Within r2SCAN, yttrium oxyfluoride in P21/c is found to have a mean linear thermal expansion (1000 K) of 8.5 ppm/K. D03 Fe3Co in Fm-3m was studied in r2SCAN, where its mean linear thermal expansion (100 K) equals 5.0 ppm/K, its mean linear thermal expansion (200 K) equals 9.0 ppm/K, its mean linear thermal expansion (300 K) equals 10.3 ppm/K, its mean linear thermal expansion (400 K) equals 10.9 ppm/K, its mean linear thermal expansion (500 K) equals 11.2 ppm/K and its mean linear thermal expansion (700 K) equals 11.5 ppm/K. Within r2SCAN+rVV10, tungsten sulfoselenide in P-6m2 is found to have a mean linear thermal expansion (1000 K) of 7.8 ppm/K and a mean linear thermal expansion (1300 K) of 7.8 ppm/K. Within r2SCAN, ordered Mg0.75Zn0.25O in Cm is found to have a mean linear thermal expansion (100 K) of -0.1 ppm/K, a mean linear thermal expansion (200 K) of 2.7 ppm/K, a mean linear thermal expansion (300 K) of 4.7 ppm/K, a mean linear thermal expansion (400 K) of 5.8 ppm/K, a mean linear thermal expansion (500 K) of 6.5 ppm/K and a mean linear thermal expansion (700 K) of 7.1 ppm/K. GaAlSb2 in P-4m2 was studied in r2SCAN+rVV10, where its mean linear thermal expansion (100 K) equals 2.1 ppm/K, its mean linear thermal expansion (200 K) equals 4.6 ppm/K, its mean linear thermal expansion (300 K) equals 5.4 ppm/K, its mean linear thermal expansion (400 K) equals 5.7 ppm/K, its mean linear thermal expansion (500 K) equals 5.9 ppm/K and its mean linear thermal expansion (700 K) equals 6.0 ppm/K. ordered In0.25Ga0.75N in Cm was studied in r2SCAN, where its mean linear thermal expansion (200 K) equals 2.6 ppm/K, its mean linear thermal expansion (300 K) equals 4.0 ppm/K, its mean linear thermal expansion (400 K) equals 4.8 ppm/K, its mean linear thermal expansion (500 K) equals 5.3 ppm/K, its mean linear thermal expansion (700 K) equals 5.7 ppm/K and its mean linear thermal expansion (1000 K) equals 6.0 ppm/K. Within r2SCAN, B20 manganese monosilicide is found to have a mean linear thermal expansion (100 K) of 3.8 ppm/K, a mean linear thermal expansion (200 K) of 8.0 ppm/K, a mean linear thermal expansion (300 K) of 9.4 ppm/K, a mean linear thermal expansion (400 K) of 10.0 ppm/K, a mean linear thermal expansion (500 K) of 10.3 ppm/K and a mean linear thermal expansion (700 K) of 10.5 ppm/K. Within r2SCAN, BaSi2O5 in Pnma is found to have a mean linear thermal expansion (100 K) of 8.3 ppm/K, a mean linear thermal expansion (200 K) of 10.9 ppm/K, a mean linear thermal expansion (300 K) of 12.0 ppm/K, a mean linear thermal expansion (400 K) of 12.6 ppm/K, a mean linear thermal expansion (500 K) of 13.0 ppm/K and a mean linear thermal expansion (700 K) of 13.4 ppm/K. Measurements on it find a linear thermal expansion coefficient of 14.1 10⁻⁶/K. Within r2SCAN, lanthanum zirconate pyrochlore is found to have a mean linear thermal expansion (1000 K) of 11.1 ppm/K and a mean linear thermal expansion (1300 K) of 11.2 ppm/K. BeP2 in C2/c was studied in r2SCAN, where its mean linear thermal expansion (100 K) equals 0.7 ppm/K, its mean linear thermal expansion (200 K) equals 3.2 ppm/K, its mean linear thermal expansion (300 K) equals 5.1 ppm/K, its mean linear thermal expansion (400 K) equals 6.2 ppm/K, its mean linear thermal expansion (500 K) equals 6.8 ppm/K and its mean linear thermal expansion (700 K) equals 7.4 ppm/K. Within r2SCAN, Ta5B6 in Cmmm is found to have a mean linear thermal expansion (100 K) of 2.2 ppm/K, a mean linear thermal expansion (200 K) of 4.0 ppm/K, a mean linear thermal expansion (300 K) of 5.1 ppm/K, a mean linear thermal expansion (400 K) of 5.8 ppm/K, a mean linear thermal expansion (500 K) of 6.2 ppm/K and a mean linear thermal expansion (700 K) of 6.6 ppm/K. ordered Hf0.75Zr0.25O2 in P1 was studied in r2SCAN, where its mean linear thermal expansion (200 K) equals 5.4 ppm/K, its mean linear thermal expansion (300 K) equals 6.8 ppm/K, its mean linear thermal expansion (400 K) equals 7.5 ppm/K, its mean linear thermal expansion (500 K) equals 7.9 ppm/K, its mean linear thermal expansion (700 K) equals 8.2 ppm/K and its mean linear thermal expansion (1000 K) equals 8.4 ppm/K. Within r2SCAN+rVV10, ordered Mg0.75Zn0.25Se in P-43m is found to have a mean linear thermal expansion (100 K) of 1.5 ppm/K, a mean linear thermal expansion (200 K) of 4.9 ppm/K, a mean linear thermal expansion (300 K) of 6.0 ppm/K, a mean linear thermal expansion (400 K) of 6.4 ppm/K, a mean linear thermal expansion (500 K) of 6.6 ppm/K and a mean linear thermal expansion (700 K) of 6.8 ppm/K. B20 iron germanide was studied in r2SCAN, where its mean linear thermal expansion (100 K) equals 12.0 ppm/K, its mean linear thermal expansion (200 K) equals 17.2 ppm/K, its mean linear thermal expansion (300 K) equals 18.6 ppm/K, its mean linear thermal expansion (400 K) equals 19.1 ppm/K, its mean linear thermal expansion (500 K) equals 19.4 ppm/K and its mean linear thermal expansion (700 K) equals 19.7 ppm/K. Cu3Ti-type Cu3Sn was studied in r2SCAN, where its mean linear thermal expansion (100 K) equals 14.9 ppm/K, its mean linear thermal expansion (200 K) equals 18.4 ppm/K, its mean linear thermal expansion (300 K) equals 19.2 ppm/K, its mean linear thermal expansion (400 K) equals 19.5 ppm/K, its mean linear thermal expansion (500 K) equals 19.7 ppm/K and its mean linear thermal expansion (700 K) equals 19.8 ppm/K. As measured, it has a linear thermal expansion coefficient of 19 10⁻⁶/K (polycrystal, 293 K, push-rod dilatometry from -50 to 200 C). Cr3SnN in P-4m2 was studied in r2SCAN, where its mean linear thermal expansion (1000 K) equals 12.7 ppm/K. Within r2SCAN+rVV10, In3Te4 in R-3m is found to have a mean linear thermal expansion (100 K) of 18.0 ppm/K, a mean linear thermal expansion (200 K) of 19.6 ppm/K, a mean linear thermal expansion (300 K) of 19.9 ppm/K, a mean linear thermal expansion (400 K) of 20.0 ppm/K and a mean linear thermal expansion (500 K) of 20.0 ppm/K. Ga2SbAs in I-42d was studied in r2SCAN+rVV10, where its mean linear thermal expansion (1000 K) equals 6.9 ppm/K and its mean linear thermal expansion (1300 K) equals 6.9 ppm/K. Cu2MgGeSe4 in I-42m was studied in r2SCAN, where its mean linear thermal expansion (100 K) equals 4.6 ppm/K, its mean linear thermal expansion (200 K) equals 8.2 ppm/K, its mean linear thermal expansion (300 K) equals 9.1 ppm/K, its mean linear thermal expansion (400 K) equals 9.5 ppm/K, its mean linear thermal expansion (500 K) equals 9.7 ppm/K and its mean linear thermal expansion (700 K) equals 9.9 ppm/K. La3V2N6 in I4/mmm was studied in r2SCAN, where its mean linear thermal expansion (100 K) equals 4.6 ppm/K, its mean linear thermal expansion (200 K) equals 7.6 ppm/K, its mean linear thermal expansion (300 K) equals 8.8 ppm/K, its mean linear thermal expansion (400 K) equals 9.4 ppm/K, its mean linear thermal expansion (500 K) equals 9.7 ppm/K and its mean linear thermal expansion (700 K) equals 10.0 ppm/K. Zr5Ge3 in P63/mcm was studied in r2SCAN, where its mean linear thermal expansion (1000 K) equals 8.4 ppm/K and its mean linear thermal expansion (1300 K) equals 8.5 ppm/K. TaFeSi in Pnma was studied in r2SCAN, where its mean linear thermal expansion (1000 K) equals 7.6 ppm/K and its mean linear thermal expansion (1300 K) equals 7.6 ppm/K. ordered InAs0.25P0.75 in P-43m was studied in r2SCAN+rVV10, where its mean linear thermal expansion (1000 K) equals 5.4 ppm/K and its mean linear thermal expansion (1300 K) equals 5.4 ppm/K. Within r2SCAN, karrooite (magnesium dititanate) is found to have a mean linear thermal expansion (1300 K) of 9.4 ppm/K.